Simulation summary

formula	space group	system	observed	method	result
CsCl-type IrAl	-	under uniaxial strain of +1.5% in the [001] direction	-	HSE	strain energy -0.434 meV atom⁻¹; uniaxial stress (+ tensile, − compressive) -3.453 GPa
gamma′-trinickel aluminide	-	under uniaxial strain of +1.6% in the [111] direction, other dimensions fixed	unstrained Ni3Al (L12, Pm-3m): saturation moment per atom = 0.0575 μB	HSE	net spin moment 0.30 μB/atom
Ta<sub>3</sub>B<sub>4</sub>	Immm	under uniaxial strain of +0.75% in the [001] direction	-	r²SCAN	longest B–neighbour distance in the first coordination sphere 1.843 angstrom; mean strain normal to the load axis -0.172 %
In2O3	C2/m	at 10 GPa	-	GGA-PBEsol	hole eff. mass (directional harmonic avg.) 1.168 m_0
WCrPd6	Pmm2	on the lattice of WCrNi6	-	r²SCAN	average nearest-neighbor distance 2.483 angstrom; ⟨d<sub>NN</sub>⟩ (Pd site, 12-fold coordination) 2.519 angstrom
TaFePt<sub>2</sub>	I4/mmm	uud spin arrangement	-	r²SCAN	net spin moment 0.22 μB/atom
Li2SrNb2O7	I4/mmm	-	-	GW (G0W0 from PBE)	theoretical band gap 3.02 eV
Ruddlesden-Popper Ba<sub>2</sub>ZrO<sub>4</sub>	I4/mmm	under uniaxial strain of +3% in the [001] direction	unstrained Ba2ZrO4 (I4/mmm): volume = 17.16 Å³/atom (diffraction)	HSE	volume 17.1 Å^3/atom